Calculated properties

HSE06 run on tetragonal Mg1 Pd3 Sc2 (space group P4/mmm), P = 5 GPa finished: volume per atom = 17 Å³ per atom
PBEsol+DMFT run on ScMnFe3Co (space group R3m) finished: maximum dynamically screened moment of a d shell in the paramagnetic state = 3.705 μB, largest instantaneous d-shell magnetic moment = 3.831 μB
LDA run on ScPdGaAl4 (space group P4/mmm) finished: N(E) within ~0.2 eV of E_F = 0.310 states/eV per atom
r2SCAN run on tetragonal Au1 H5 K2 (space group I4mm) finished: minimum optical phonon frequency ω_min at the Γ point (imaginary modes negative) = 89.45 1/cm, relative permittivity ε_r (electronic contribution, averaged over directions) = 3.102, direction-averaged n(0) = 1.761
r2SCAN run on cubic Mg1 O2 (space group Pa-3), (001) plane strained biaxially by -1% finished: volume per atom = 9 Å³ per atom
HSE12s run on tetragonal Mn1 Rh2 Sc1 (space group P4/mmm) finished: volume per atom = 15 Å³ per atom
HISS run on tetragonal Ba2 Ir1 N1 Zn1 (space group P4/mmm), uniaxial [110] strain of -1% finished: calculated bandgap energy = 0.0 eV
HSE06 run on KHClI (space group Pm) finished: volume per atom = 39 Å³ per atom
r2SCAN run on monoclinic Ca2 O5 W1 (space group C2/c) finished: relative permittivity ε_r (electronic contribution, averaged over directions) = 4.209, direction-averaged n(0) = 2.051
r2SCAN run on GeSiC (space group P3m1), at 1.5 GPa finished: bulk resistivity × MFP, c direction = 25.97 10⁻¹⁶ Ω m²
PBEsol run on TaMo2Mn (space group Immm) finished: E_f = 0.0 eV/atom
GAM run on cubic C1 Rh3 Sc1 (space group Pm-3m) finished: volume per atom = 14 Å³ per atom
PBEsol run on Lu2SiO5 (space group I41/amd) finished: volume per atom = 14 Å³ per atom [measured: Lu2SiO5 (C2/c): volume = 12.84 Å³/atom (293 K, diffraction)]
r2SCAN run on ZrTiPd (space group P4/nmm) finished: minimum optical phonon frequency ω_min at the Γ point (imaginary modes negative) = 82.79 1/cm
PBEsol run on AgNi2Ga (space group P4/mmm), on the lattice of PdNi2Ga (remark: without LO-TO splitting) finished: maximum zone-center phonon frequency (no LO-TO splitting) = 271 1/cm
r2SCAN run on monoclinic Cd1 Hg1 Se3 Zn1 (space group Cc), uniaxial [010] strain of -1% finished: minimum optical phonon frequency ω_min at the Γ point (imaginary modes negative) = 26.09 1/cm